How well do first-principles methods describe Na6Pb3P4S16 (R3m)?

Volume. Calculations give 23.46 Å³/atom with DFT-r2SCAN. Measurements give 23.25 Å³/atom (293 K, diffraction).